Relaxed structures from a DFT study of Ca on Ge's site in GeO2 (P3121)

They can include metastable forms and reference structures, such as a clean host or a free molecule. Learned potentials proposed many of the starting structures, and made any amorphous part.

A periodic cell (CaGe23O48, charge +2), relaxed in HSE06 with forces of up to 0.17 eV/Å left:
72
Lattice="-4.9875 -8.6387 0 -9.9751 0 0 0 0 -11.3487" pbc="T T T"
Ge -11.106 -2.162 -11.254
O -7.008 -0.557 -11.197
O -9.227 -4.85 -10.76
O -8.35 -0.209 -10.757
O -4.115 -4.833 -10.73
O -1.46 -0.572 -10.618
O -13.19 -7.583 -10.192
O -8.55 -7.448 -10.079
O -6.365 -3.155 -10.066
O -11.342 -3.277 -9.93
Ca -10.669 -8.302 -9.633
Ge -5.269 -4.395 -9.502
Ge -10.277 -4.546 -9.402
Ge -2.517 -0.04 -9.374
O -6.189 -5.775 -8.998
O -11.122 -5.978 -8.877
O -3.826 -1.141 -8.922
O -9.22 -4.019 -8.123
O -4.414 -3.82 -8.107
O -6.676 -8.232 -7.925
O -11.621 -8.414 -7.732
Ge -3.806 -2.297 -7.579
Ge -6.028 -6.667 -7.51
Ge -11.203 -6.855 -7.268
O -2.159 -2.493 -7.08
O -4.403 -6.801 -6.972
O -9.463 -6.895 -6.925
O -7.161 -2.772 -6.804
Ge -8.812 -3.198 -6.698
O -6.93 -5.9 -6.218
O -4.636 -1.621 -6.219
O -11.971 -5.849 -6.08
O -9.681 -1.841 -6.098
Ge -8.52 -6.25 -5.665
Ge -1.395 -1.873 -5.655
Ge -3.642 -6.129 -5.554
Ge -6.248 -1.841 -5.627
O -9.206 -4.539 -5.367
O -4.255 -4.574 -5.099
O -6.877 -0.33 -5.08
O -1.887 -0.321 -5.089
O -11.506 -3.054 -4.363
O -13.807 -7.215 -4.204
O -8.674 -7.087 -4.164
O -6.305 -2.876 -4.214
Ge -10.382 -4.282 -3.943
Ge -12.82 -8.551 -3.694
Ge -7.768 -8.503 -3.656
Ge -5.272 -4.179 -3.74
O -11.155 -5.742 -3.468
O -6.216 -5.566 -3.282
O -8.889 -1.201 -3.172
O -3.849 -1.132 -3.155
O -9.331 -3.954 -2.628
O -11.73 -8.178 -2.388
O -6.716 -8.151 -2.327
O -4.315 -3.79 -2.334
Ge -10.997 -6.662 -1.986
Ge -8.729 -2.462 -1.999
Ge -6.026 -6.613 -1.915
Ge -3.732 -2.242 -1.816
O -7.09 -2.877 -1.565
O -4.4 -6.921 -1.391
O -9.406 -6.98 -1.346
O -2.107 -2.503 -1.292
O -11.838 -5.892 -0.654
O -6.862 -5.939 -0.53
O -9.475 -2.143 -0.471
O -4.723 -1.68 -0.47
Ge -6.355 -2.223 -0.167
Ge -13.442 -6.267 -0.093
Ge -8.481 -6.265 -0.042

A periodic cell (CaGe23O48, charge +1, net moment 1 μB), relaxed in HSE06 with forces of up to 0.20 eV/Å left:
72
Lattice="-4.9875 -8.6387 0 -9.9751 0 0 0 0 -11.3487" pbc="T T T"
Ge -13.639 -6.876 -11.177
O -9.194 -4.681 -10.844
O -7.023 -0.888 -10.792
O -1.645 -0.426 -10.8
O -4.028 -5.378 -10.445
O -6.206 -3.512 -10.325
O -11.403 -3.116 -10.162
O -8.565 -7.281 -9.993
Ca -10.712 -8.151 -9.85
O -13.884 -7.958 -9.522
Ge -10.201 -4.181 -9.499
Ge -7.551 -8.597 -9.413
Ge -5.187 -4.546 -9.44
O -8.972 -0.612 -9.44
O -3.812 -1.1 -8.935
O -6.289 -5.693 -8.756
O -10.948 -5.56 -8.783
O -9.161 -3.255 -8.463
O -4.255 -3.822 -8.166
O -6.618 -8.263 -7.996
O -11.711 -8.051 -7.95
Ge -8.625 -1.808 -7.728
Ge -3.671 -2.293 -7.63
Ge -6.082 -6.715 -7.37
Ge -11.082 -6.615 -7.333
O -7.018 -2.211 -7.26
O -2.006 -2.49 -7.163
O -9.393 -6.867 -6.923
O -4.422 -6.878 -6.919
O -9.564 -1.374 -6.345
O -4.503 -1.709 -6.225
O -6.924 -6.042 -6.011
O -11.918 -5.839 -6.014
Ge -6.164 -1.864 -5.756
Ge -1.182 -1.863 -5.757
Ge -3.585 -6.192 -5.555
Ge -8.583 -6.239 -5.534
O -1.851 -0.372 -5.168
O -9.317 -4.73 -5.105
O -4.25 -4.658 -5.121
O -6.722 -0.352 -5.135
O -6.404 -3.079 -4.516
O -11.269 -2.976 -4.418
O -13.694 -7.265 -4.188
O -8.771 -7.266 -4.144
Ge -12.711 -8.631 -3.765
Ge -10.371 -4.326 -3.78
Ge -5.342 -4.282 -3.824
Ge -2.804 -0.007 -3.758
O -6.201 -5.701 -3.279
O -8.782 -1.293 -3.328
O -3.878 -1.288 -3.307
O -11.396 -5.553 -3.031
O -11.642 -8.291 -2.431
O -6.775 -8.286 -2.385
O -9.367 -3.921 -2.431
O -4.41 -3.865 -2.412
Ge -8.67 -2.403 -1.988
Ge -6.072 -6.772 -1.922
Ge -3.747 -2.34 -1.929
Ge -11.11 -6.77 -1.812
O -7.029 -2.788 -1.592
O -2.084 -2.553 -1.484
O -4.492 -7.234 -1.294
O -9.475 -6.935 -1.236
O -9.528 -1.767 -0.616
O -6.86 -6.037 -0.545
O -4.595 -1.752 -0.534
O -11.941 -6.69 -0.216
Ge -6.257 -2.216 -0.133
Ge -1.189 -1.98 -0.117
Ge -8.49 -6.16 -0.015

A periodic cell (CaGe23O48), relaxed in HSE06 with forces of up to 0.12 eV/Å left:
72
Lattice="-4.9875 -8.6387 0 -9.9751 0 0 0 0 -11.3487" pbc="T T T"
Ge -8.547 -6.165 -11.311
Ge -1.211 -2.085 -11.338
O -4.402 -4.321 -11.184
Ge -6.015 -1.746 -10.937
O -8.95 -4.594 -10.712
O -1.538 -0.496 -10.669
O -6.666 -0.112 -10.201
O -11.375 -3.282 -10.102
O -8.684 -7.355 -10.026
O -4.122 -6.465 -9.894
O -6.014 -2.898 -9.679
Ge -5.071 -4.437 -9.542
Ca -9.12 -0.025 -9.511
Ge -2.703 -0.003 -9.461
Ge -10.044 -4.198 -9.386
O -10.983 -5.747 -9.263
O -9.116 -2.215 -9.036
O -3.695 -1.298 -8.91
O -6.387 -5.373 -8.834
O -11.658 -8.534 -8.746
O -6.54 -8.154 -8.243
O -3.974 -4.049 -8.218
Ge -11.008 -6.897 -8.004
O -9.392 -4.337 -7.735
Ge -6.199 -6.564 -7.589
Ge -3.562 -2.48 -7.617
Ge -8.697 -2.745 -7.444
O -9.503 -7.19 -7.136
O -4.588 -6.981 -7.076
O -7.021 -2.744 -7.008
O -1.93 -2.603 -7.03
O -11.97 -6.404 -6.615
O -4.484 -1.885 -6.269
O -7.115 -6.088 -6.21
O -9.442 -1.745 -6.196
Ge -13.516 -6.37 -5.829
Ge -8.778 -6.349 -5.766
Ge -6.11 -2.071 -5.701
Ge -11.084 -1.932 -5.646
O -4.073 -4.818 -5.212
O -6.642 -0.508 -5.165
O -1.807 -0.421 -5.159
O -9.256 -4.789 -5.142
O -13.58 -7.365 -4.402
O -8.852 -7.377 -4.356
O -6.201 -3.139 -4.335
O -11.136 -2.939 -4.23
Ge -5.111 -4.398 -3.856
Ge -12.571 -8.637 -3.789
Ge -2.813 0 -3.794
Ge -10.104 -4.242 -3.724
O -6.142 -5.701 -3.35
O -11.191 -5.5 -3.239
O -8.603 -1.261 -3.174
O -3.863 -1.261 -3.23
O -6.793 -8.22 -2.429
O -11.622 -8.136 -2.417
O -4.258 -3.854 -2.438
O -9.064 -3.816 -2.37
Ge -6.092 -6.712 -1.937
Ge -11.096 -6.572 -1.878
Ge -8.529 -2.267 -1.754
Ge -3.781 -2.292 -1.823
O -4.452 -6.906 -1.383
O -2.115 -2.541 -1.381
O -9.469 -6.757 -1.312
O -6.977 -2.232 -0.98
O -6.915 -6.047 -0.55
O -12.009 -5.904 -0.569
O -9.566 -1.664 -0.487
O -4.504 -1.463 -0.445
Ge -3.707 -5.913 -0.127

A periodic cell (CaGe23O48, charge -1, net moment 1 μB), relaxed in HSE06 with forces of up to 0.21 eV/Å left:
72
Lattice="-4.9875 -8.6387 0 -9.9751 0 0 0 0 -11.3487" pbc="T T T"
Ge -8.561 -6.166 -11.272
Ge -11.153 -2.051 -11.345
O -4.279 -4.293 -11.225
Ge -6.104 -1.898 -11.143
O -8.998 -4.599 -10.695
O -1.61 -0.464 -10.747
O -6.874 -0.403 -10.645
O -11.353 -3.229 -10.099
O -8.698 -7.336 -9.982
O -4.18 -6.417 -9.938
O -6.053 -3.026 -9.84
Ge -5.045 -4.503 -9.6
Ca -13.746 -8.632 -9.452
Ge -2.701 0 -9.468
Ge -10.034 -4.137 -9.33
O -11.036 -5.618 -9.093
O -9.16 -2.214 -8.995
O -3.712 -1.295 -8.938
O -6.364 -5.401 -8.818
O -11.855 -8.239 -8.283
O -6.572 -8.179 -8.208
O -4.002 -4.038 -8.242
Ge -11.084 -6.746 -7.789
O -9.268 -4.343 -7.709
Ge -3.568 -2.474 -7.657
Ge -6.157 -6.595 -7.589
Ge -8.648 -2.735 -7.418
O -4.527 -6.983 -7.08
O -1.921 -2.578 -7.091
O -9.528 -7.098 -7.032
O -6.965 -2.668 -7.029
O -11.954 -6.076 -6.387
O -4.437 -1.872 -6.265
O -7.033 -6.121 -6.174
O -9.422 -1.801 -6.136
Ge -13.545 -6.323 -5.773
Ge -8.703 -6.316 -5.721
Ge -11.092 -1.967 -5.673
Ge -6.072 -1.998 -5.708
O -4.246 -4.813 -5.221
O -6.631 -0.447 -5.161
O -9.171 -4.761 -5.084
O -1.744 -0.436 -5.15
O -13.629 -7.369 -4.376
O -8.778 -7.359 -4.313
O -11.249 -3.046 -4.314
O -6.218 -3.039 -4.318
Ge -5.2 -4.356 -3.836
Ge -10.183 -4.296 -3.751
Ge -7.616 -0.005 -3.791
Ge -2.755 -0.007 -3.79
O -11.199 -5.615 -3.269
O -6.264 -5.608 -3.273
O -3.787 -1.296 -3.269
O -8.641 -1.283 -3.212
O -4.194 -3.891 -2.499
O -11.627 -8.2 -2.416
O -6.735 -8.214 -2.429
O -9.233 -3.837 -2.364
Ge -11.062 -6.65 -1.873
Ge -6.111 -6.681 -1.908
Ge -3.722 -2.338 -1.859
Ge -8.564 -2.325 -1.811
O -4.44 -6.844 -1.444
O -2.054 -2.545 -1.404
O -9.43 -6.781 -1.31
O -6.974 -2.569 -1.193
O -11.957 -5.975 -0.555
O -4.549 -1.545 -0.555
O -6.914 -6.064 -0.493
O -9.526 -1.664 -0.511
Ge -3.665 -5.902 -0.169

A periodic cell (CaGe23O48, charge -2), relaxed in HSE06 with forces of up to 0.10 eV/Å left:
72
Lattice="-4.9875 -8.6387 0 -9.9751 0 0 0 0 -11.3487" pbc="T T T"
Ge -11.013 -2.154 -11.233
O -6.605 -0.148 -11.187
O -4.325 -4.44 -10.974
O -9.268 -4.838 -10.757
O -1.593 -0.566 -10.799
O -4.265 -7.036 -10.07
O -6.241 -2.71 -10.057
O -8.572 -7.385 -10.018
O -11.335 -3.296 -9.959
Ge -5.292 -4.078 -9.569
Ge -7.52 -8.637 -9.459
Ca -7.954 -0.008 -9.469
Ge -10.275 -4.553 -9.352
O -6.351 -5.335 -8.962
O -11.233 -5.913 -8.866
O -3.575 -1.257 -8.902
O -9.258 -1.598 -8.833
O -4.287 -3.797 -8.161
O -6.586 -8.063 -8.118
O -9.308 -4.198 -7.946
O -11.597 -8.48 -7.756
Ge -6.028 -6.477 -7.687
Ge -8.775 -2.564 -7.557
Ge -3.621 -2.326 -7.544
Ge -11.029 -6.938 -7.429
O -4.386 -6.721 -7.161
O -7.073 -2.696 -7.106
O -9.33 -6.956 -7.003
O -2.038 -2.685 -6.924
O -6.868 -5.951 -6.231
O -4.56 -1.653 -6.248
O -11.854 -6.084 -6.101
O -9.439 -2.026 -6.01
Ge -6.23 -1.894 -5.824
Ge -13.532 -6.238 -5.708
Ge -8.492 -6.241 -5.678
Ge -11.097 -2.087 -5.568
O -4.145 -4.688 -5.178
O -9.207 -4.783 -5.073
O -1.645 -0.487 -5.138
O -6.845 -0.438 -5.121
O -13.855 -7.365 -4.405
O -6.237 -2.965 -4.421
O -8.6 -7.323 -4.309
O -11.281 -3.134 -4.188
Ge -5.206 -4.233 -3.872
Ge -7.851 0 -3.788
Ge -2.625 0 -3.788
Ge -10.198 -4.409 -3.691
O -6.285 -5.51 -3.376
O -3.609 -1.319 -3.269
O -8.869 -1.268 -3.16
O -11.227 -5.674 -3.135
O -11.814 -8.21 -2.467
O -4.212 -3.859 -2.494
O -6.636 -8.155 -2.434
O -9.129 -3.946 -2.393
Ge -6.107 -6.559 -1.997
Ge -8.542 -2.398 -1.862
Ge -3.497 -2.397 -1.897
Ge -11.218 -6.757 -1.739
O -4.451 -6.628 -1.548
O -6.864 -2.556 -1.47
O -9.544 -6.986 -1.322
O -1.873 -2.682 -1.341
O -7.023 -5.96 -0.642
O -4.335 -1.68 -0.574
O -12.062 -5.951 -0.459
O -9.369 -1.916 -0.406
Ge -6.035 -1.693 -0.152
Ge -8.608 -6.313 -0.024
Ge -3.788 -6.076 -0.004

A periodic cell (CaGe23O48, charge +2), relaxed in HSE06 with forces of up to 0.28 eV/Å left:
72
Lattice="-4.9875 -8.6387 0 -9.9751 0 0 0 0 -11.3487" pbc="T T T"
Ge -8.57 -6.245 -11.296
O -4.572 -4.532 -10.959
O -8.902 -4.713 -10.587
O -1.319 -0.489 -10.621
O -11.273 -3.267 -10.36
O -8.682 -7.479 -10.056
O -13.616 -7.015 -9.974
O -6.155 -2.877 -9.977
O -12.372 -7.749 -9.874
Ge -2.64 -0.086 -9.53
Ge -10.037 -4.12 -9.402
Ge -5.329 -4.24 -9.261
O -11.199 -5.37 -8.962
O -3.598 -1.424 -9.018
O -6.231 -5.647 -8.903
O -9.274 -2.608 -8.741
Ca -9.327 -0.331 -8.699
O -12.125 -7.914 -8.51
O -6.571 -8.243 -8.179
O -4.163 -3.951 -8.044
Ge -11.163 -6.543 -7.713
Ge -3.542 -2.381 -7.563
Ge -6.194 -6.674 -7.481
O -9.032 -4.742 -7.522
Ge -8.659 -3.1 -7.116
O -9.687 -7.161 -7.049
O -4.554 -7.047 -6.999
O -6.964 -2.705 -7.001
O -1.924 -2.608 -7.003
O -12.032 -6.051 -6.294
O -4.478 -1.659 -6.3
O -7.065 -6.057 -6.165
O -9.449 -1.793 -6.211
Ge -8.814 -6.076 -5.933
Ge -13.607 -6.332 -5.654
Ge -6.077 -1.932 -5.691
Ge -1.129 -1.895 -5.613
O -1.71 -0.299 -5.271
O -4.242 -4.776 -5.189
O -6.753 -0.404 -5.218
O -9.189 -4.548 -5.094
O -8.838 -7.151 -4.479
O -13.711 -7.384 -4.277
O -6.141 -2.942 -4.286
O -11.26 -2.923 -4.227
Ge -7.785 -8.417 -3.99
Ge -5.146 -4.266 -3.792
Ge -7.636 -0.011 -3.759
Ge -10.207 -4.22 -3.716
O -3.744 -1.166 -3.465
O -11.231 -5.562 -3.325
O -6.211 -5.503 -3.24
O -8.526 -1.394 -3.196
O -6.831 -8.114 -2.547
O -11.688 -8.149 -2.373
O -4.113 -3.784 -2.44
O -9.262 -3.9 -2.291
Ge -3.394 -2.198 -2.132
Ge -11.099 -6.579 -1.925
Ge -6.157 -6.649 -1.95
Ge -8.415 -2.456 -1.827
O -1.747 -2.279 -1.623
O -4.512 -6.874 -1.381
O -6.775 -2.959 -1.444
O -9.507 -6.804 -1.295
O -4.295 -1.79 -0.653
O -12.013 -5.792 -0.633
O -6.936 -6.071 -0.509
O -9.207 -1.757 -0.434
Ge -5.543 -2.906 -0.266
Ge -3.662 -6.011 -0.163
Ge -10.917 -2.001 -0.114

A periodic cell (CaGe23O48, charge +4, net moment 2 μB), relaxed in DD-RSH-CAM with forces of up to 0.13 eV/Å left:
72
Lattice="-4.9875 -8.6387 0 -9.9751 0 0 0 0 -11.3487" pbc="T T T"
Ge -8.591 -6.207 -11.329
Ge -1.13 -1.934 -11.269
O -7.011 -0.633 -11.042
O -9.328 -4.772 -10.768
O -4.04 -4.637 -10.787
O -1.839 -0.437 -10.821
Ca -11.248 -7.259 -10.415
O -8.82 -7.35 -10.03
O -6.262 -3.136 -10.047
O -11.037 -2.875 -9.824
Ge -5.166 -4.337 -9.497
Ge -7.762 -8.625 -9.45
Ge -10.115 -4.218 -9.343
O -6.054 -5.732 -9.064
O -8.34 -1.294 -9.13
O -9.205 -0.535 -8.964
O -3.83 -1.229 -8.93
O -11.142 -5.552 -8.85
O -11.661 -8.037 -8.157
O -6.815 -8.149 -8.103
O -4.288 -3.846 -8.119
O -9.025 -4.068 -8.036
Ge -6.077 -6.679 -7.63
Ge -3.697 -2.324 -7.605
Ge -11.135 -6.518 -7.39
O -2.074 -2.551 -7.09
O -4.496 -6.886 -7.003
O -9.549 -6.89 -6.907
Ge -8.624 -3.291 -6.586
O -6.975 -2.966 -6.516
O -6.987 -5.973 -6.329
O -12.074 -5.88 -6.152
O -4.522 -1.685 -6.238
O -9.555 -1.949 -6.136
Ge -8.512 -6.325 -5.681
Ge -1.256 -1.948 -5.724
Ge -3.699 -6.257 -5.623
Ge -6.025 -1.949 -5.49
O -9.097 -4.605 -5.317
O -1.757 -0.41 -5.174
O -6.751 -0.442 -5.141
O -4.264 -4.751 -5.018
O -11.346 -3.068 -4.4
O -13.707 -7.334 -4.29
O -8.61 -7.26 -4.259
O -5.922 -2.801 -3.981
Ge -10.228 -4.237 -3.908
Ge -7.735 -0.012 -3.799
Ge -2.684 -0.007 -3.796
Ge -5.239 -4.324 -3.702
O -10.967 -5.738 -3.58
O -8.689 -1.333 -3.276
O -3.627 -1.345 -3.251
O -6.353 -5.521 -3.242
O -11.726 -8.163 -2.464
O -9.323 -3.884 -2.522
O -6.741 -8.207 -2.421
O -4.141 -4 -2.221
Ge -11.054 -6.633 -2.137
Ge -6.215 -6.663 -1.952
Ge -8.69 -2.393 -1.929
Ge -3.607 -2.262 -1.823
O -4.569 -6.653 -1.47
O -7.123 -2.846 -1.387
O -9.722 -6.942 -1.091
O -2.114 -2.696 -1.134
Ge -3.711 -5.279 -0.963
O -12.057 -5.832 -0.924
O -7.039 -6.011 -0.592
O -9.56 -1.737 -0.611
O -4.689 -1.706 -0.638
Ge -6.246 -2.182 -0.097

A periodic cell (CaGe23O48, charge +3, net moment 1 μB), relaxed in DD-RSH-CAM with forces of up to 0.64 eV/Å left:
72
Lattice="-4.9875 -8.6387 0 -9.9751 0 0 0 0 -11.3487" pbc="T T T"
Ge -8.6 -6.184 -11.317
Ge -1.138 -1.945 -11.242
O -7.108 -0.665 -11.156
O -9.254 -4.715 -10.757
O -4.066 -4.586 -10.795
O -1.805 -0.426 -10.802
Ca -11.273 -7.418 -10.248
O -6.275 -3.118 -10.057
O -8.797 -7.341 -10.034
O -11.087 -2.933 -9.838
Ge -5.184 -4.315 -9.49
Ge -7.746 -8.604 -9.444
Ge -10.124 -4.251 -9.335
O -8.262 -1.296 -9.181
O -6.068 -5.708 -9.051
O -9.285 -0.736 -9.118
O -3.801 -1.238 -8.969
O -11.092 -5.569 -8.83
O -11.7 -8.051 -8.272
O -6.81 -8.131 -8.091
O -8.985 -3.965 -8.08
O -4.318 -3.816 -8.109
Ge -6.084 -6.653 -7.61
Ge -3.705 -2.294 -7.617
Ge -11.168 -6.72 -7.448
O -2.077 -2.5 -7.109
O -4.52 -6.873 -6.977
O -9.537 -6.908 -6.904
Ge -8.629 -3.269 -6.59
O -6.981 -2.95 -6.481
O -7.005 -5.937 -6.326
O -12.012 -5.953 -6.164
O -4.514 -1.663 -6.237
O -9.565 -1.953 -6.078
Ge -8.538 -6.315 -5.698
Ge -1.275 -1.952 -5.715
Ge -3.634 -6.27 -5.643
Ge -6.011 -1.93 -5.48
O -9.112 -4.597 -5.321
O -6.729 -0.437 -5.08
O -1.741 -0.414 -5.142
O -4.213 -4.761 -5.028
O -11.408 -3.113 -4.434
O -13.705 -7.327 -4.285
O -8.586 -7.225 -4.247
O -5.863 -2.802 -3.984
Ge -10.263 -4.258 -3.941
Ge -12.724 -8.63 -3.764
Ge -7.662 -8.611 -3.781
Ge -5.185 -4.33 -3.717
O -10.992 -5.75 -3.557
O -6.317 -5.498 -3.23
O -8.7 -1.307 -3.241
O -3.622 -1.307 -3.234
O -9.383 -3.868 -2.547
O -6.71 -8.18 -2.42
O -11.743 -8.145 -2.419
O -4.111 -3.994 -2.225
Ge -11.05 -6.62 -2.092
Ge -6.204 -6.634 -1.936
Ge -8.714 -2.409 -1.93
Ge -3.618 -2.253 -1.823
O -4.558 -6.632 -1.445
O -7.147 -2.903 -1.417
O -9.671 -6.923 -1.127
O -2.13 -2.666 -1.126
O -12.036 -5.795 -0.89
Ge -3.687 -5.266 -0.938
O -4.733 -1.707 -0.664
O -7.039 -5.998 -0.583
O -9.569 -1.776 -0.593
Ge -6.287 -2.201 -0.129

A periodic cell (CaGe23O48, charge +2), relaxed in DD-RSH-CAM with forces of up to 0.37 eV/Å left:
72
Lattice="-4.9875 -8.6387 0 -9.9751 0 0 0 0 -11.3487" pbc="T T T"
Ge -11.107 -2.196 -11.235
O -6.919 -0.582 -11.174
O -8.239 -0.212 -10.88
O -9.192 -4.912 -10.687
O -4.092 -4.914 -10.689
O -1.473 -0.656 -10.546
O -13.099 -7.599 -10.308
O -6.303 -3.2 -10.154
O -8.541 -7.502 -10.129
O -11.303 -3.342 -9.963
Ca -10.67 -8.282 -9.591
Ge -5.242 -4.403 -9.52
Ge -10.254 -4.567 -9.38
Ge -2.533 -0.052 -9.371
O -6.17 -5.732 -8.972
O -3.835 -1.111 -8.888
O -11.073 -5.985 -8.842
O -4.42 -3.767 -8.159
O -9.282 -4.01 -8.076
O -6.732 -8.167 -7.953
O -11.635 -8.376 -7.713
Ge -3.839 -2.275 -7.583
Ge -6.073 -6.639 -7.514
Ge -11.22 -6.837 -7.252
O -2.219 -2.449 -7.062
O -4.491 -6.793 -6.922
O -9.528 -6.88 -6.839
Ge -8.838 -3.224 -6.664
O -7.215 -2.776 -6.744
O -7.002 -5.889 -6.263
O -4.703 -1.652 -6.249
O -12.04 -5.861 -6.11
O -9.731 -1.907 -6.077
Ge -1.424 -1.903 -5.652
Ge -8.542 -6.24 -5.642
Ge -3.673 -6.144 -5.556
Ge -6.274 -1.865 -5.608
O -9.206 -4.545 -5.351
O -4.282 -4.618 -5.078
O -1.893 -0.374 -5.07
O -6.9 -0.385 -5.044
O -11.51 -3.097 -4.4
O -13.761 -7.217 -4.216
O -8.605 -7.092 -4.17
O -6.265 -2.892 -4.22
Ge -10.364 -4.262 -3.95
Ge -12.808 -8.54 -3.684
Ge -7.735 -8.501 -3.663
Ge -5.254 -4.178 -3.732
O -11.059 -5.736 -3.481
O -6.188 -5.529 -3.234
O -8.863 -1.145 -3.11
O -3.786 -1.109 -3.126
O -9.339 -3.862 -2.667
O -11.727 -8.124 -2.411
O -6.689 -8.113 -2.369
O -4.29 -3.748 -2.373
Ge -10.986 -6.637 -2.01
Ge -8.74 -2.421 -1.981
Ge -6.03 -6.6 -1.912
Ge -3.701 -2.235 -1.831
O -7.117 -2.818 -1.56
O -4.426 -6.886 -1.385
O -9.432 -6.926 -1.331
O -2.116 -2.487 -1.255
O -11.87 -5.861 -0.742
O -6.891 -5.984 -0.546
O -9.507 -2.159 -0.477
O -4.706 -1.713 -0.516
Ge -6.314 -2.227 -0.2
Ge -13.42 -6.275 -0.134
Ge -8.484 -6.29 -0.035

A periodic cell (CaGe23O48, charge +1, net moment 1 μB), relaxed in DD-RSH-CAM with forces of up to 0.27 eV/Å left:
72
Lattice="-4.9875 -8.6387 0 -9.9751 0 0 0 0 -11.3487" pbc="T T T"
Ge -13.65 -6.893 -11.164
O -9.161 -4.722 -10.792
O -6.963 -0.918 -10.786
O -1.648 -0.485 -10.758
O -4.047 -5.445 -10.39
O -6.131 -3.549 -10.39
O -11.358 -3.156 -10.206
O -8.548 -7.319 -10.025
Ca -10.703 -8.167 -9.854
O -13.889 -7.971 -9.541
Ge -10.168 -4.169 -9.502
Ge -7.552 -8.606 -9.415
Ge -5.173 -4.553 -9.441
O -8.971 -0.591 -9.416
O -3.789 -1.085 -8.909
O -6.268 -5.647 -8.716
O -10.882 -5.503 -8.727
O -9.169 -3.176 -8.524
O -4.252 -3.777 -8.221
O -6.629 -8.215 -8.033
O -11.727 -7.989 -7.994
Ge -8.651 -1.788 -7.726
Ge -3.687 -2.283 -7.638
Ge -6.104 -6.702 -7.375
Ge -11.094 -6.59 -7.349
O -7.075 -2.16 -7.228
O -2.055 -2.462 -7.135
O -9.456 -6.89 -6.869
O -4.478 -6.876 -6.888
O -9.626 -1.381 -6.395
O -4.557 -1.745 -6.267
O -11.964 -5.861 -6.054
O -6.985 -6.079 -6.046
Ge -6.184 -1.881 -5.757
Ge -1.198 -1.876 -5.76
Ge -3.598 -6.213 -5.569
Ge -8.608 -6.274 -5.528
O -9.331 -4.8 -5.056
O -4.266 -4.711 -5.113
O -6.726 -0.402 -5.106
O -1.848 -0.418 -5.139
O -6.367 -3.104 -4.548
O -11.217 -3.003 -4.462
O -13.648 -7.281 -4.223
O -8.725 -7.295 -4.156
Ge -12.686 -8.621 -3.761
Ge -10.354 -4.321 -3.765
Ge -5.325 -4.285 -3.836
Ge -2.772 -0.008 -3.752
O -8.733 -1.254 -3.276
O -3.82 -1.268 -3.281
O -6.145 -5.681 -3.241
O -11.352 -5.516 -2.978
O -11.633 -8.228 -2.463
O -9.359 -3.853 -2.462
O -4.392 -3.817 -2.472
O -6.754 -8.246 -2.414
Ge -8.662 -2.375 -1.974
Ge -6.072 -6.76 -1.915
Ge -3.734 -2.332 -1.941
Ge -11.127 -6.747 -1.792
O -7.05 -2.768 -1.563
O -2.101 -2.529 -1.458
O -4.535 -7.218 -1.242
O -9.525 -6.897 -1.187
O -6.903 -6.068 -0.574
O -9.551 -1.78 -0.629
O -4.605 -1.78 -0.578
O -11.984 -6.717 -0.231
Ge -6.236 -2.233 -0.14
Ge -1.187 -1.996 -0.116
Ge -8.496 -6.179 -0.002

A periodic cell (CaGe23O48), relaxed in DD-RSH-CAM with forces of up to 0.10 eV/Å left:
72
Lattice="-4.9875 -8.6387 0 -9.9751 0 0 0 0 -11.3487" pbc="T T T"
Ge -3.654 -5.954 -11.32
Ge -1.271 -2.184 -11.327
O -4.401 -4.415 -11.004
Ge -6.065 -1.638 -10.958
O -9.017 -4.689 -10.712
O -1.624 -0.608 -10.697
O -6.58 -0.066 -10.192
O -8.627 -7.378 -10.083
O -11.293 -3.286 -10.029
Ca -9.263 -0.117 -10.036
O -13.743 -6.72 -9.839
O -6.085 -2.777 -9.707
Ge -5.153 -4.205 -9.463
Ge -2.69 -0.009 -9.472
Ge -10.119 -4.397 -9.411
O -11.018 -5.858 -9.237
O -8.91 -1.883 -9.02
O -6.252 -5.405 -8.914
O -11.458 -8.619 -8.773
O -3.644 -1.264 -8.842
O -6.505 -8.094 -8.351
O -4.06 -3.904 -8.166
Ge -11.08 -7.014 -7.998
O -9.393 -4.173 -7.868
Ge -6.164 -6.555 -7.645
Ge -8.682 -2.603 -7.537
Ge -3.573 -2.391 -7.529
O -9.567 -7.161 -7.146
O -4.653 -6.91 -6.967
O -7.063 -2.765 -6.962
O -1.989 -2.581 -6.924
O -12.033 -6.49 -6.65
O -7.181 -6.107 -6.357
O -4.555 -1.823 -6.251
O -9.449 -1.804 -6.19
Ge -13.518 -6.373 -5.802
Ge -8.779 -6.381 -5.81
Ge -6.15 -2.101 -5.684
Ge -11.048 -1.949 -5.612
O -9.272 -4.85 -5.185
O -3.984 -4.829 -5.136
O -6.663 -0.585 -5.07
O -1.762 -0.465 -5.097
O -13.546 -7.374 -4.404
O -8.763 -7.387 -4.403
O -6.158 -3.205 -4.373
O -11.051 -2.961 -4.226
Ge -12.587 -8.632 -3.763
Ge -7.751 -8.625 -3.781
Ge -5.062 -4.407 -3.844
Ge -10.042 -4.266 -3.767
O -5.999 -5.748 -3.335
O -11.102 -5.499 -3.247
O -3.793 -1.235 -3.19
O -8.624 -1.208 -3.117
O -6.78 -8.175 -2.424
O -11.678 -8.066 -2.417
O -9.007 -3.801 -2.438
O -4.354 -3.797 -2.399
Ge -6.056 -6.702 -1.911
Ge -11.135 -6.529 -1.884
Ge -8.571 -2.268 -1.772
Ge -3.809 -2.277 -1.822
O -9.558 -6.79 -1.273
O -2.201 -2.615 -1.319
O -4.512 -6.919 -1.184
O -7.09 -2.099 -0.923
O -12.069 -5.765 -0.676
O -6.993 -6.009 -0.646
O -9.672 -1.76 -0.544
O -4.556 -1.515 -0.449
Ge -8.565 -6.211 -0.009
